{"compound": "Nb₄N₂SnS", "space_group": "P-6m2", "method": "rVV10", "electronic density of states near the Fermi level (within about 0.2 eV) [states/eV per atom]": 0.767}
{"compound": "LiTiRhPb", "space_group": "F-43m", "system": "+1% uniaxial strain along [001], other dimensions held", "method": "PBEsol", "lowest zone-center optical phonon frequency (negative if imaginary) [cm⁻¹]": 160.9, "average ε_∞": 23.02, "directionally averaged long-wavelength refractive index": 4.798}
{"compound": "V₃Pd₂", "space_group": "I4/mmm", "method": "PET-MAD-S 1.6 (machine-learned potential)", "bulk modulus B [GPa]": 167}
{"compound": "Ba₂SnO₄", "space_group": "P2₁/m", "method": "PBEsol", "remark": "doubtful", "directionally averaged hole effective mass (harmonic mean) [m_e]": 1.983}
{"compound": "CaMgSn", "space_group": "F-43m", "method": "PBEsol+D3", "formation enthalpy [eV atom⁻¹]": -0.50}
{"compound": "Sr2RuH6", "space_group": "Fm-3m", "method": "r²SCAN+D3(BJ)", "average ε_∞": 4.037, "directionally averaged long-wavelength refractive index": 2.009, "birefringence n_∥ − n_⊥ relative to the optic axis": 0.000}
{"compound": "Hf₃SnSe₈", "space_group": "P-3m1", "method": "vdW-DF-cx", "remark": "doubtful: it includes the strain energy of another functional's geometry", "formation enthalpy [eV atom⁻¹]": -1.11}
{"compound": "Tl₂ZrCl₄IBr", "space_group": "Cm", "system": "+3% biaxial strain in the (001) plane", "method": "r2SCAN", "lowest zone-center optical phonon frequency (negative if imaginary) [cm⁻¹]": 11.07, "average ε_∞": 3.850, "directionally averaged long-wavelength refractive index": 1.962}
{"compound": "Na₂IrNi", "space_group": "R3m", "method": "r²SCAN+D3(BJ)", "mass per unit volume [g/cm3]": 6.857, "average nearest-neighbor distance [angstrom]": 2.581, "cell length a [angstrom]": 4.098, "lattice parameter c [angstrom]": 14.83, "Na-site bond length averaged over the 6 nearest neighbours [angstrom]": 2.861}
{"compound": "Ba₃OS₂", "space_group": "P-3m1", "system": "+2.4% uniaxial strain along [1-100]", "method": "r2SCAN", "average volume per atom [Å3/atom]": 28.9}
{"compound": "CaCuRuGe₂", "space_group": "I-4m2", "method": "HSE06", "elastic constant C33 [GPa]": 151.9, "elastic constant C44 [GPa]": 58.16, "ν_H": 0.285, "v_L (polycrystal) [km/s]": 4.995, "S-wave velocity of the polycrystalline material [km/s]": 2.739, "Debye temperature from elastic wave velocities [K]": 349.3}
{"compound": "Cs2AgGaCl6", "space_group": "Fm-3m", "method": "GW (G₀W₀@r²SCAN)", "computed E_g (direct) [eV]": 2.995}
{"compound": "ordered Al₀.₅Ga₀.₅O", "space_group": "Cc", "method": "HSE06", "remark": "doubtful: it includes the strain energy of another functional's geometry", "energy of mixing ΔE_mix (reference states: GaO and AlO, both in space group Imm2) [meV/atom]": -49.55}
{"compound": "ε-Bi2O3", "space_group": "Pccn", "method": "HSE06", "computed E_g (direct) [eV]": 3.196, "measured": "Bi2O3 (β, tetragonal, P-421c): band gap 2.58 eV"}
{"compound": "TeSe₂", "space_group": "C2/m", "system": "-1.5% biaxial strain in the (100) plane", "method": "HSE06+D3(BJ)", "computed E_g (direct) [eV]": 1.657, "E_strained − E_unstrained [meV/atom]": 3.445, "⟨σ_∥⟩ (tension positive) [GPa]": -1.260}
{"compound": "CaCoMnGe₂", "space_group": "I-4m2", "system": "+1.5% biaxial strain in the (001) plane, other dimensions held", "method": "PBEsol", "magnetic moment per atom [μB/atom]": 0.45}
{"compound": "TaV₃C₄", "space_group": "Pm-3m", "method": "RPA@r²SCAN", "energy of mixing ΔE_mix (reference states: TaC and VC, both in space group Fm-3m) [meV/atom]": 25.17}
{"compound": "AlSiCN", "space_group": "P3m1", "method": "PBEsol", "ε_s": 10.0}
{"compound": "SrRhGa", "space_group": "P4/nmm", "method": "PBEsol+SOC", "electronic density of states near the Fermi level (within about 0.2 eV) [states/eV per atom]": 0.314}
{"compound": "SrAg₂P₄", "space_group": "I4/mmm", "method": "PET-MAD-S 1.6 (machine-learned potential)", "formation enthalpy [eV atom⁻¹]": -0.32}
{"compound": "ordered TiTa₀.₅Nb₁.₅", "space_group": "Cmmm", "system": "on the lattice of Ti2TaMo3", "method": "r2SCAN", "remark": "without LO-TO splitting", "highest Γ-point phonon frequency [cm⁻¹]": 242}
{"compound": "TiTeS", "space_group": "Cm", "method": "LDA", "remark": "doubtful: it includes the strain energy of another functional's geometry", "formation enthalpy [eV atom⁻¹]": -0.95}
{"compound": "YScPt₄Al₂", "space_group": "P-6m2", "method": "PBEsol", "room-temperature resistivity [μΩ·cm]": 19.0}
{"compound": "La₃CoSn", "space_group": "Pm-3m", "system": "+0.8% biaxial strain in the (111) plane", "method": "r2SCAN", "cell length a [angstrom]": 5.304, "mass per unit volume [g/cm3]": 6.616, "average nearest-neighbor distance [angstrom]": 2.868, "shortest La–neighbor distance in the first coordination shell [angstrom]": 2.652, "maximum first-shell La–neighbour separation r_max [angstrom]": 2.652, "ε_⊥ (normal to the (111) plane) [%]": -0.475}
{"compound": "wolframite InNbO₄", "system": "at 8 GPa", "method": "HSE06", "remark": "without LO-TO splitting", "highest Γ-point phonon frequency [cm⁻¹]": 860, "measured": "InNbO4 (P2/c) at ambient pressure: highest zone-centre phonon 817 cm⁻¹ (powder, Raman spectroscopy)"}
{"compound": "Ca₃SSe₂", "space_group": "Immm", "method": "r2SCAN", "average ε_∞": 4.920, "directionally averaged long-wavelength refractive index": 2.218}
{"compound": "YRhTe", "space_group": "F-43m", "method": "SevenNet-0 (machine-learned potential)", "remark": "without LO-TO splitting", "highest Γ-point phonon frequency [cm⁻¹]": 156}
{"compound": "ZrIrAl", "space_group": "P6₃/mmc", "method": "r²SCAN+rVV10", "electronic density of states near the Fermi level (within about 0.2 eV) [states/eV per atom]": 0.410}
{"compound": "tetragonal WO₃", "space_group": "P4/ncc", "system": "+2% biaxial strain in the (001) plane, other dimensions held", "method": "PBEsol", "computed energy band gap [eV]": 0.55, "measured": "unstrained WO3 (P21/c): band gap 2.7 eV"}
{"compound": "PdCu₄", "space_group": "I4/m", "system": "+0.75% uniaxial strain along [001]", "method": "MACE-MPA-0 (machine-learned potential)", "E_strained − E_unstrained [meV/atom]": 0.159, "tension-positive uniaxial stress [GPa]": 0.539}
{"compound": "NbRh₂Cu", "space_group": "P4/mmm", "method": "PBEsol+SOC", "electronic density of states near the Fermi level (within about 0.2 eV) [states/eV per atom]": 0.245}
{"compound": "ScInN2", "space_group": "P4/nmm", "method": "LDA", "remark": "without LO-TO splitting", "highest Γ-point phonon frequency [cm⁻¹]": 604}